DFT results

Task: estimate the r2SCAN result for Tb2Ir3Ge5 (space group Ibam) (remark: metallic, and in good metals electrons carry most of the heat).
Answer: Pugh ratio (K/G) 2.64, longitudinal speed of sound 4.47 km/s, S-wave velocity VS 2.24 km/s, average speed of sound 2.51 km/s, Debye characteristic temperature 286 K and glass limit of κ_lat 0.73 W/mK

Q: What does r2SCAN give for Pd2InSi (space group Pmmn, No. 59)?
A: The average QTAIM atomic volume of Pd is 19.1 Å^3, the average QTAIM atomic volume of In is 19.9 Å^3 and the average QTAIM atomic volume of Si is 11.8 Å^3.

Q: What does r2SCAN+rVV10 give for KAg2RhCl6 (space group R-3, No. 148)?
A: The volume is 25.9 Å^3/atom.

Task: estimate the r2SCAN result for MnFe2Ge2 (space group Pmma, No. 51).
Answer: mean net atomic charge of Mn from Bader analysis 0.52 e, mean net atomic charge of Fe from Bader analysis 0.13 e and mean net atomic charge of Ge from Bader analysis -0.39 e

Q: What does r2SCAN give for ScNi12B6 (space group R-3m, No. 166)?
A: The energy width ΔE of the hyperbolic window is 0.00 eV and the average imaginary part of the interband relative permittivity (800–2500 nm) is 44.

Task: estimate the r2SCAN result for Tl2CdNp3O12 (space group C2/m, No. 12).
Answer: volume 18.7 Å^3/atom

Q: What does r2SCAN+rVV10 give for C6H12Cl6N8O2P6 (space group P-1, No. 2)?
A: The ∂Eg/∂p is 8.4 meV/GPa, the computed volume deformation potential of the band gap aV is -0.11 eV, the computed direct-gap volume deformation potential aV is -0.23 eV and the inverse volume compressibility is 13.0 GPa.

In experiments on Cr2Se3 (R-3), the ordered moment is 2.6 μB (for Cr, 6.5 K, quoted from the magnetic structure study of Adachi et al.).
Q: What does r2SCAN give for Cr2Se3 (dichromium triselenide) (space group R-3c, No. 167)?
A: The Cr local moment is 2.95 Bohr magnetons and the Se local moment is -0.14 Bohr magnetons.

Q: What does r2SCAN+U give for SrNiTi(PO4)3 (space group R3, No. 146)?
A: The volume is 12.5 Å^3/atom.

Task: estimate the r2SCAN result for HfTa2N4 (space group Cmcm, No. 63).
Answer: average QTAIM atomic volume of Hf 10.4 Å^3, average QTAIM atomic volume of Ta 10.3 Å^3 and average QTAIM atomic volume of N 11.7 Å^3

Q: What does r2SCAN give for ordered FeGa0.5Al0.5 (space group P4/mmm, No. 123)?
A: The volume is 12.8 Å^3/atom.

Task: estimate the r2SCAN result for Sc5Pt4Cu (space group P4/mmm).
Answer: energy width ΔE of the hyperbolic window 0.00 eV and average imaginary part of the interband relative permittivity (800–2500 nm) 28

Task: estimate the r2SCAN result for Li2AgPaS4 (space group P2/m, No. 10).
Answer: closest Li–S contact distance 2.53 Å, closest Pa–S contact distance 2.56 Å and closest Ag–S contact distance 2.65 Å

Task: estimate the r2SCAN+U+rVV10 result for NiSbO2I (space group P21/m).
Answer: effective mass of electrons 8.60 mₑ

Task: estimate the r2SCAN result for Y2ScPt2In3 (space group Amm2, No. 38).
Answer: mean net atomic charge of Y from Bader analysis 1.68 e, mean net atomic charge of Sc from Bader analysis 1.61 e, mean net atomic charge of Pt from Bader analysis -1.83 e and mean net atomic charge of In from Bader analysis -0.44 e

Task: estimate the r2SCAN+rVV10 result for C17H19ClN2O3 (space group C2, No. 5).
Answer: absolute value of the nuclear quadrupole coupling constant of chlorine 4.44 MHz and maximum chlorine nuclear quadrupole resonance (NQR) frequency 2.22 MHz

Q: What does r2SCAN+rVV10 give for RaSrTe2 (space group R-3m, No. 166)?
A: The closest Sr–Te contact distance is 3.38 Å and the closest Ra–Te contact distance is 3.57 Å.

Task: estimate the r2SCAN result for SrSn2 (space group R-3m, No. 166).
Answer: shortest Sn–Sn distance 2.93 Å and closest Sr–Sn contact distance 3.46 Å

Q: What does r2SCAN+SOC give for Na3Cu3As2 (space group R-3m)?
A: The spin-splitting energy ΔE (VB) is 0.00 meV, the spin-splitting coefficient αVB is 0.00 eV Å, the CB spin splitting is 0.00 meV and the spin-splitting coefficient αCB is 0.00 eV Å.

Task: estimate the r2SCAN result for Y2RhPdGa4 (space group Amm2, No. 38).
Answer: volume-specific absorption cross-section σ_abs/V of a small sphere in H₂O (400–700 nm) 19 μm²/μm³ and volume-specific absorption cross-section σ_abs/V of a small sphere in H₂O (700–1350 nm) 6.3 μm²/μm³

Task: estimate the r2SCAN result for CoNi2Ga4 (space group I4/mmm, No. 139).
Answer: average imaginary part of the interband relative permittivity (800–2500 nm) 15

Task: estimate the r2SCAN result for Ba2WO5 (space group Pnma).
Answer: Pugh ratio (K/G) 1.88, longitudinal speed of sound 4.59 km/s, S-wave velocity VS 2.56 km/s, average speed of sound 2.85 km/s, Debye characteristic temperature 342 K and glass limit of κ_lat 0.88 W/mK

When TiO2 (rutile, P42/mnm) is measured, the refractive index is 2.612 (at 598 nm, in the basal plane, 298 K) and the refractive index is 2.7 (at 1000 nm, along c).
Task: estimate the r2SCAN shifted to the HSE06 gap result for TiO2 (titania) (space group I4/mmm, No. 139).
Answer: refractive index perpendicular to the c axis at 589 nm 2.37 and real part of the refractive index for E ∥ c at 589 nm 2.28

Task: estimate the r2SCAN result for TlFeHfS3 (space group Cmcm, No. 63).
Answer: volume 21.6 Å^3/atom

Task: estimate the r2SCAN result for Yb2(C2O4)(HPO3)2·4H2O (space group P-1, No. 2).
Answer: m*_DOS (electrons) 15 mₑ, effective density of states for electrons at T = 300 K 1.4e+21 per cm³, spacing of the two lowest conduction bands in the spin channel of the CBM 0.00 eV, ΔE from CBM to opposite-spin CBM 3.22 eV, effective mass of a hole (m*h) 6.4 mₑ and valence band DOS mass 4.7 mₑ

Q: What does r2SCAN give for Y4ScS5 (space group I4/mmm, No. 139)?
A: The closest Sc–S contact distance is 2.64 Å and the closest Y–S contact distance is 2.70 Å.

Q: What does r2SCAN give for GdBiCu2O2Se2 (space group P4mm)?
A: The mean net atomic charge of Gd from Bader analysis is 2.06 e, the mean net atomic charge of Bi from Bader analysis is 1.80 e, the mean net atomic charge of Cu from Bader analysis is 0.36 e, the mean net atomic charge of O from Bader analysis is -1.30 e and the mean net atomic charge of Se from Bader analysis is -0.99 e.

Q: What does r2SCAN give for Fe3Ni13 (space group P-6m2, No. 187)?
A: The formation energy per atom is -0.08 eV per atom.

Q: What does r2SCAN+rVV10 give for RbCuScSe3 (space group Cmcm, No. 63)?
A: The absolute value of the nuclear quadrupole coupling constant of copper is 15.9 MHz, the maximum copper nuclear quadrupole resonance (NQR) frequency is 8.35 MHz, the Vzz(Sc) is 1.54 ×10²¹ V/m², the Sc-site field-gradient asymmetry parameter is 0.66, the absolute value of the nuclear quadrupole coupling constant of scandium is 8.21 MHz and the maximum scandium nuclear quadrupole resonance (NQR) frequency is 1.68 MHz.

Q: What does r2SCAN+rVV10 give for AgAt (silver astatide) (space group F-43m, No. 216)?
A: The computed bandgap is 0.82 eV.

Task: estimate the r2SCAN+U result for InGaUBr6 (space group P-31c, No. 163).
Answer: volume 38.4 Å^3/atom

Task: estimate the r2SCAN+rVV10 result for KCeVS4 (space group P21/m).
Answer: volume 25.2 Å^3/atom